Q: What does PBE+D3(BJ) give for CdI2-type HfSe2?
A: The bulk modulus is 37 GPa.

Q: What does CHGNet 0.3.0 (machine-learned potential) give for Si2C3 [I-4m2] (+2.4% uniaxial strain along [001])?
A: The V/N is 9.6 A^3/atom.

Task: estimate the DFT (r2SCAN) result for B2PSb [R3m, no. 160] (at 8 GPa).
Answer: lowest optical-branch frequency at the BZ center (negative for an imaginary mode) 153.6 cm⁻¹

Task: estimate the MACE-MPA-0 (machine-learned potential) result for NaLaHf2Se6 [Amm2] (remark: without LO-TO splitting).
Answer: top zone-centre optical mode 239 cm⁻¹

Task: estimate the DFT-PBEsol result for Ba2S3 [I4_1md, no. 109] (+3% strain applied along the [001] axis).
Answer: V/N 27.7 A^3/atom

Q: What does HSE06@PBE give for LiBiZr2O6 [R3, no. 146]?
A: The calculated Eg (direct) is 4.405 eV.

Task: estimate the DFT-PBEsol result for SnGe2N4 [Imma, no. 74].
Answer: longitudinal sound velocity vl (polycrystalline) 7.534 km/s, isotropic aggregate VS 4.485 km/s and elastic Debye temperature θD 663.8 K

Task: estimate the DFT (LDA) result for WCo7 [Pmm2, no. 25].
Answer: magnetic moment 1.01 Bohr magnetons per atom

Task: estimate the MACE-MPA-0 (machine-learned potential) result for TiAl2 [Cmmm] (+5.4% shear strain between [010] and [100]).
Answer: E_strain 13.65 meV per atom and shear stress 5.140 GPa

Task: estimate the DFT-PBEsol result for Pb2ZrTiO6 [Pmm2, no. 25] (-1% equibiaxial strain in (100)).
Answer: E_strain 1.909 meV per atom and direction-averaged in-plane stress σip (positive for tension) -2.114 GPa

Task: estimate the DFT-PBEsol result for Pb2HfRuO6 [C2/m, no. 12].
Answer: electronic DOS in a window of about ±0.2 eV centered on the Fermi energy 0.303 states/eV per atom, spin polarisation in the vicinity of the Fermi level -87.23 % and largest atomic spin magnetic moment 1.348 μ_B

Task: estimate the PBE+D3(BJ) result for SiO2 [I4/mcm, no. 140] (remark: without LO-TO splitting).
Answer: top zone-centre optical mode 1016 cm⁻¹
When SiO2 (P42/mnm) is measured, the highest zone-centre phonon is 966.2 cm⁻¹ (Raman).